Calculated properties

Q: What does r2SCAN give for Ag4SrCS (P-6m2)?
A: The cell volume per atom is 21.1 Å^3/atom.

Q: What does AM05 give for cubic SrMoS3 (No. 221)?
A: The cell volume per atom is 20.9 Å^3/atom.

Task: estimate the HSE06 result for Cr2CoGe (P4/mmm).
Answer: cell volume per atom 11.4 Å^3/atom

Q: What does r2SCAN give for orthorhombic Pb3Zn2Se2Te3 (No. 44)?
A: The cell volume per atom is 35.4 Å^3/atom.

Task: estimate the PBEsol result for monoclinic BeSn2ZnTe4 (No. 12).
Answer: cell volume per atom 25.4 Å^3/atom

Task: estimate the r2SCAN result for rhombohedral Ca2AuO2I (No. 166).
Answer: cell volume per atom 21.6 Å^3/atom

Q: What does PBEsol give for Mo3CrAl2C2 (P3m1)?
A: The cell volume per atom is 12.5 Å^3/atom.

Task: estimate the PBEsol result for Zr2FeSi2 (C2/m) (-1% uniaxial strain along [001]).
Answer: cell volume per atom 15.6 Å^3/atom

Task: estimate the PBEsol result for tetragonal EuCuAs (No. 109).
Answer: cell volume per atom 20.1 Å^3/atom

Q: What does r2SCAN+rVV10 give for trigonal TaMo2O8 (No. 164)?
A: The cell volume per atom is 15.2 Å^3/atom.

As measured, unstrained As (R-3m) has a volume of 21.52 Å³/atom (299 K, diffraction).
Task: estimate the LDA result for gray As (R-3m) (+1% uniaxial strain along [1-100]).
Answer: cell volume per atom 20.5 Å^3/atom

Task: estimate the PET-MAD-S 1.6 (machine-learned potential) result for monoclinic AgCdAlTe3 (No. 8) (ε_biax = +0.8% in the (001) plane).
Answer: cell volume per atom 32.4 Å^3/atom

Task: estimate the HSE06 result for monoclinic SrMgO4 (No. 5) (ε_biax = +1.5% in the (100) plane).
Answer: cell volume per atom 12.5 Å^3/atom

Q: What does PBEsol give for trigonal BaYCu2Ga2 (No. 164) (uniaxial [1-100] strain of -1.2%)?
A: The cell volume per atom is 21.9 Å^3/atom.

Task: estimate the AM05 result for tetragonal Sc5RuPd4 (No. 123).
Answer: cell volume per atom 17.1 Å^3/atom

Task: estimate the r2SCAN result for orthorhombic ordered Mg0.25Zn0.25Hg0.5Se0.25Te0.75 (No. 39).
Answer: cell volume per atom 31.4 Å^3/atom